Simulation summary

compound; symmetry; case; theory; remark; result; experiment
ordered Ti0.5Hf0.5; Pmm2; -; BLYP; -; mean density of states in a window of roughly ±0.2 eV centred on EF 0.975 states/eV per atom; -
Ba2CaWO6; I4/m; +1.2% biaxial strain in the (110) plane; GGA-PBEsol; doubtful; electron effective mass 0.83 m_0; -
tin monoxide; -; 2D sheet, +1% uniaxial strain in its plane, at right angles to a shortest lattice vector; GGA-PBEsol; -; "cell parameter a 3.343 Å; average nearest-neighbour interatomic distance 2.130 Å; thickness d from the bottommost to the topmost atom 2.670 Å; min. Sn–1NN distance 2.130 Å; longest center-to-vertex distance in the Sn coordination polyhedron 2.162 Å; lateral strain ε_lat (in-plane) -0.148 %"; -
SnGe3SSe3; Pm; +1.5% uniaxial strain along [001]; LDA; -; "directional harmonic mean hole mass ⟨1/mh*⟩⁻¹ 0.290 m_0; strain-induced change in total energy 0.998 meV/atom; stress along the uniaxial loading direction (positive for tension) 0.958 GPa"; -
AuAlGe2O6; Pmm2; at 5 GPa; GGA-PBEsol; -; average volume per atom 10.6 Å³/atom; -
LuCuSbI; P3m1; -; PET-OMat-S+D3(BJ) (machine-learned potential); -; average volume per atom 28.6 Å³/atom; -
alpha-cristobalite-like CO2; P41212; -; GGA-PBEsol; -; static εr 7.1; CO2 (Pa-3): static permittivity 2.12 (polycrystal, 96% dense, time-domain reflectometry)
ordered GeS1.25Se0.75; P3m1; +2.4% shear strain between [1-100] and [0001]; PBE+D3(BJ); -; "mean density of states in a window of roughly ±0.4 eV centred on EF 0.185 states/eV per atom; strain-induced change in total energy 0.391 meV/atom; τ 0.253 GPa"; -
ZrPtGe; F-43m; -; GGA-PBE; -; ΔEf -1.02 eV per atom; -
YSc2Al3N6; Amm2; -; mBJ; -; calculated minimum direct band gap 1.951 eV; -
ordered SrHf0.5Ti0.5O3; I4/m; -; GGA-PBEsol; -; "cell parameter a 5.610 Å; cell parameter along the c axis 8.067 Å; density ρ 6.508 g cm⁻³; average nearest-neighbour interatomic distance 2.099 Å"; -
SnSi4C5; Imm2; -; HSE06@PBE; -; calculated band gap 1.72 eV; -
β-tridymite silica; P63/mmc; -2.4% biaxial strain in the (0001) plane; PET-OMat-S+D3(BJ) (machine-learned potential); -; average volume per atom 16.7 Å³/atom; unstrained SiO2 (P63/mmc): volume 15.23 Å³/atom (diffraction)
ordered Mg0.5Cd0.25Zn0.25S; Cm; -; GGA-PBEsol; -; "cell parameter a 14.62 Å; unit-cell parameter b 3.978 Å; cell parameter along the c axis 6.924 Å; density ρ 3.315 g cm⁻³; average nearest-neighbour interatomic distance 2.393 Å; angle between the a and c axes of the conventional cell 118.0 deg"; -
ordered MgS0.5Se0.5; R-3m; +1.2% biaxial strain in the (11-20) plane; GGA-PBEsol; -; "cell parameter along the c axis 18.64 Å; density ρ 3.467 g cm⁻³; average nearest-neighbour interatomic distance 2.648 Å; min. Mg–1NN distance 2.629 Å; longest center-to-vertex distance in the Mg coordination polyhedron 2.722 Å; lattice strain Δd/d0 of the (11-20) planes -0.656 %"; -
InAlO3; R3m; on the lattice of GaAlO3; WC; -; calculated minimum direct band gap 1.381 eV; -
divanadium carbide; Fd-3m; -; GGA-PBEsol; -; min. optical phonon freq. at Γ (imag. as negative) 198.0 cm⁻¹; -
Cu3TeS3Cl; R3m; +1.6% biaxial strain in the (0001) plane; HSE; -; calculated minimum direct band gap 1.809 eV; -
MnFePd3Ni3; Pmm2; +2.4% uniaxial strain along [001], other dimensions held; GGA-PBEsol; -; "average nearest-neighbour interatomic distance 2.588 Å; min. Pd–1NN distance 2.574 Å; longest center-to-vertex distance in the Pd coordination polyhedron 2.689 Å"; -
ordered SiAs0.5P0.5; -; 2D sheet, +2% biaxial strain in its plane; AM05; -; CBM depth below vacuum 3.81 eV; -
SrCaCu2O4; I4/mmm; -; GGA-PBE; -; average volume per atom 12.8 Å³/atom; -
hexagonal Ag2O; P-3m1; -; r²SCAN; -; "cell parameter a 3.178 Å; cell parameter along the c axis 4.883 Å; density ρ 9.011 g cm⁻³; average nearest-neighbour interatomic distance 2.314 Å; min. Ag–1NN distance 2.314 Å; longest center-to-vertex distance in the Ag coordination polyhedron 2.314 Å"; "a = 3.072, c = 4.941 Å (anti-CdI2 type, high-temperature/high-pressure form); Ag2O (cubic, Pn-3m): density 7.14 g/cm³ (289.65 K)"
K2CaH2I2; P4/mmm; -; PBE+D3(BJ); -; average volume per atom 31.8 Å³/atom; -
Na5LiS6; Amm2; -1.5% biaxial strain in the (001) plane; LDA; -; calculated band gap 0.51 eV; -
Ru2NiGe2Si; P3m1; at 3 GPa; GGA-PBEsol; -; average volume per atom 12.8 Å³/atom; -
ordered GaSe0.5S0.5; -; 2D sheet, +1% uniaxial strain along a shortest lattice vector; PBE+D3(BJ); -; calculated band gap 2.10 eV; -
hexagonal diamond silicon; -; +1% biaxial strain in the (10-10) plane; LAK; -; calculated minimum direct band gap 1.697 eV; unstrained Si (phase not stated): smallest direct gap 3.4 eV (4 K)
Li2YInO4; I-4m2; -; r²SCAN; -; electron effective mass 0.41 m_0; -
ordered PbGe0.5Sn0.5; Pmm2; -; PET-MAD-S 1.6 (machine-learned potential); without LO-TO splitting; highest optical phonon frequency at Γ 200 cm⁻¹; -
TaW2MoS8; P3m1; +3% uniaxial strain along [1-100], other dimensions held; GFN1-xTB (tight binding); doubtful: it relaxed to a cell whose proportions differ from the given one's by over 8%; "mean density of states in a window of roughly ±0.4 eV centred on EF 0.242 states/eV per atom; strain-induced change in total energy 8.011 meV/atom; stress along the uniaxial loading direction (positive for tension) 4.784 GPa"; -
MoO3; -; sheet; LDA; -; ionization potential 8.76 eV; -
TiSiO4; P321; -; LDA; -; electron effective mass 3.27 m_0; -